Crystal  Symmetry  Functional  Remark  Result  measured
LiMg6  R-3  isotropic Eliashberg theory in r2SCAN  -  Tc (isotropic Migdal–Eliashberg) 0.0 K  -
zinc-blende MgSe  F-43m  r2SCAN+rVV10  -  calculated electronic band gap 3.31 eV  band gap = 4.0 eV (zincblende)
cubic BiIrSe  P2₁3, cubic  Meep, on r2SCAN+rVV10 with the gap of HSE06  -  wire-grid PER at 193 nm 21.9 dB; wire-grid transmittance T at λ = 193 nm 32 %  -
tetragonal LiScO₂  I4₁/amd, tetragonal  DFT-r2SCAN  -  highest zone-centre vibrational wavenumber excluding the longitudinal-optical (LO) shift 524 cm-1; position of the strongest Raman peak between 120 and 400 cm⁻¹ 237 cm-1; Raman efficiency of the most intense line between 120 and 400 cm⁻¹ 41.4 10⁻⁹ per cm and steradian; area of the dominant Raman band in the 120–400 cm⁻¹ window normalised to the whole-spectrum area 15 %; total Raman scattering efficiency in the 120–400 cm⁻¹ range (excluding LO modes) 88.0 10⁻⁹ per cm and steradian  -
rhombohedral KTbO₂  R3̄m, rhombohedral  r2SCANh  4f moments left out  net magnetization 0.00 μ_B/atom  -
orthorhombic Al₄SiC₄  Pnma, orthorhombic  DFT-r2SCAN  -  K0 181 GPa  Al4SiC4 (P63mc): bulk modulus = 182 GPa (powder, 295 K, energy-dispersive synchrotron X-ray diffraction to 6 GPa)
CuHg2InS4  I-4  DFT-r2SCAN  -  net magnetization 0.00 μ_B/atom  -
(010)-oriented orthorhombic Ba₃Pb₂(BO₃)₃Cl surface  C222₁, orthorhombic  r2SCAN+rVV10  -  E_surf 0.70 J/m^2  -